Calculated properties

At the LAK level, In2Ga2Se3S in No. 42 shows a calculated Eg^dir of 0.321 eV.
According to SevenNet-l3i5 (machine-learned potential), Hf3Ni4Si4 in No. 71 has a heat of formation of -0.9 eV/atom.
At the r2SCAN level, Mg4MnCd3S4Te4 in No. 8 ([010] axis strained uniaxially by +3%) shows a longest Mg–X distance (X = first-shell neighbor) of 2.790 Å and an average Poisson strain of -1.089 %.
According to PBEsol, NiAgB2F8 in No. 164 has a net spin moment of 0.1 μ_B/atom.
According to PBEsol+DMFT, CaMn2O5 in No. 59 has a maximum long-time d-shell magnetic moment in the paramagnetic phase of 2.883 μB and a largest instantaneous d-electron local moment of 3.094 μB.
According to HSE06, Ba2PdTe in No. 166 has a calculated Eg^dir of 1.126 eV, a shear modulus (VRH average) of 15.27 GPa, a Hill-averaged Young's modulus of 38.80 GPa, a c11 of 46.51 GPa, a c12 of 16.93 GPa and a c13 of 20.51 GPa.
According to PBEsol, Cs2NiBi2 in No. 63 has a cell volume per atom of 38 A^3/atom.
At the HSE06@PBE level, Ta3N5 in No. 63 ([100] axis strained uniaxially by +3%) shows a calculated Eg^dir of 2.548 eV.
According to PET-MAD-S 1.6 (machine-learned potential), ZnN6 in No. 5 (pressure: 4 GPa) has a cell volume per atom of 12 A^3/atom.
At the r2SCAN level, Ca2CrP3 in P-1 (-3% biaxial strain in the (001) plane) shows a density of states N(E) averaged over approximately EF ± 0.4 eV of 0.400 states/eV per atom, a strain energy Es of 10.01 meV per atom and a mean in-plane stress (negative in compression) of -2.682 GPa.
According to r²SCAN+D4, Al4NP2As in Pmm2 has a calculated bandgap of 0.0 eV.
According to HSE06, WCu2Al in No. 123 has a calculated bandgap of 0.0 eV.
According to r²SCAN+D3(BJ), C14H4S12 in No. 2 has a cell volume per atom of 15 A^3/atom. When C14H4S12 (P-1) is measured, the volume is 15.67 Å³/atom (292 K, diffraction).
According to r2SCAN, TiPdAu in I4mm (-2% uniaxial strain along [110]) has an average Poisson strain of 0.550 %.
At the MACE-MPA-0 (machine-learned potential) level, Ru3Ge in P63/mmc shows a bulk modulus B of 273 GPa.
According to r2SCAN, TaV2N3 in R32 has a heat of formation of -1.3 eV/atom.
At the PBEsol+DMFT level, CaTiIrGa in No. 216 shows a calculated bandgap of 0.7 eV.
At the HSE06 level, PbZn4Te5 in No. 166 (remark: doubtful: it includes the strain energy of another functional's geometry) shows a heat of formation of -0.3 eV/atom.
At the PBEsol level, wurtzite-stannite Cu2CdSiS4 (-0.75% biaxial strain parallel to (010)) shows a strain energy Es of 1.004 meV per atom and a mean in-plane stress (negative in compression) of -1.043 GPa.
According to AM05, Sn4S3Te in No. 38 (-0.8% biaxial strain parallel to (100)) has a cell volume per atom of 26 A^3/atom.
At the PBEsol level, Pt7Ag4 in C2/m shows a cell volume per atom of 15 A^3/atom.
At the PBEsol level, Hf6SnBi2 in P-62m shows a heat of formation of -0.2 eV/atom.
At the SevenNet-l3i5 (machine-learned potential) level, Sr3Cu2Zn2As4 in No. 164 (-1.2% biaxial strain parallel to (0001)) shows a cell volume per atom of 23 A^3/atom.
At the EV93 level, CsK2Ag3C6 in No. 12 shows a hole effective mass (harmonic mean over directions) of 1.153 m0.